DFT results

At the HLE16 level, a monoclinic In<sub>2</sub>MnZr<sub>2</sub>Se<sub>6</sub>(110) slab [C2/m] (10.9 Å film) shows a highest spin moment of any atom of 4.570 μ_B.

At the Stillinger-Weber (force field) level, monoclinic Cd<sub>4</sub>ZnSTe<sub>2</sub>Se<sub>2</sub> [C2] shows a K<sub>0</sub> of 53 GPa.

According to r2SCAN+D3(BJ)+SOC, rhombohedral Mg<sub>3</sub>Y<sub>2</sub>Cu [R-3m] has a mean density of states in a window of roughly ±0.4 eV centred on E<sub>F</sub> of 0.797 states/eV per atom.

At the MVS level, trigonal Hf<sub>3</sub>Ta<sub>2</sub>NbN<sub>6</sub> [P3m1] shows a mean density of states in a window of roughly ±0.4 eV centred on E<sub>F</sub> of 0.272 states/eV per atom.

According to PET-MAD-S 1.6 (machine-learned potential), the (100) surface of Ca4YSe5 [I4/mmm] (8.2 Å film) has a surface energy γ of 0.88 J m-2.

At the DFT-PBEsol level, an As substitutional on In (As<sub>In</sub>) in CuAu-ordered copper indium sulfide [P-4m2] (1 in 8) shows a calculated largest spacing between adjacent energy levels near the Fermi level of 0.484 eV and a calculated highest occupied to lowest unoccupied eigenvalue gap of 0.484 eV. Experiment gives undoped CuInS2 (chalcopyrite, I-42d) a band gap of 1.55 eV (single crystal, 4.2 K, photoluminescence).

At the DFT-HSE06 level, a Zn substitutional on Cu (Zn<sub>Cu</sub>) in trigonal Rh<sub>2</sub>Cu [P-3m1] (1 in 9) shows a mean density of states in a window of roughly ±0.4 eV centred on E<sub>F</sub> of 0.779 states/eV per atom.

According to DFT (LDA), a (110) film of PtCuAl (about 8 Å thick) has a work function φ of 4.87 eV.

At the DFT-HSE06 level, a neutral Si vacancy (site 6 of 7) in TaSi7C8 [Cm] (32-atom cell) shows a mean density of states in a window of roughly ±0.4 eV centred on E<sub>F</sub> of 0.128 states/eV per atom.

According to r2SCAN+rVV10, tetragonal ScCo<sub>4</sub>Sn<sub>2</sub>Ge<sub>4</sub> [I-42m] has a formation energy from the elements of -0.21 eV per atom.

At the DFT-PBEsol level, a monoclinic Ta<sub>4</sub>CN(010) slab [C2/m] (6.2 Å film) shows a mean density of states in a window of roughly ±0.2 eV centred on E<sub>F</sub> of 0.795 states/eV per atom.

According to DFT (LDA), monoclinic Li<sub>2</sub>Y<sub>2</sub>IBr<sub>7</sub> [Cm] (remark: doubtful) has a hole effective mass (harmonic mean over directions) of 1.196 m0.

According to OFR2, a Pb substitutional on Zr (Pb<sub>Zr</sub>) in tetragonal ZrS (zirconium monosulfide) [P4/nmm] (1 in 16) has a mean density of states in a window of roughly ±0.4 eV centred on E<sub>F</sub> of 0.559 states/eV per atom.

According to PBEsol+DMFT, a neutral Mn vacancy (15-fold site) in Mn3FeP2 [Pmc21] (24-atom cell) has a largest long-lived d-shell local moment in the paramagnetic state of 2.426 μ_B and a largest instantaneous d-shell moment m<sub>inst</sub> of 2.882 μ_B.

According to DFT-PBEsol, WTiO4 [P21212] (remark: without LO-TO splitting) has a highest-frequency Γ mode without LO–TO splitting of 691 cm⁻¹.

According to HISS, a Pb substitutional on As (Pb<sub>As</sub>) in orthorhombic Pt<sub>5</sub>NiAs [Pmmm] (1 in 4) has a mean density of states in a window of roughly ±0.4 eV centred on E<sub>F</sub> of 0.338 states/eV per atom, a net spin magnetisation per cell of 0.000 μ_B and a highest spin moment of any atom of 1.679 μ_B.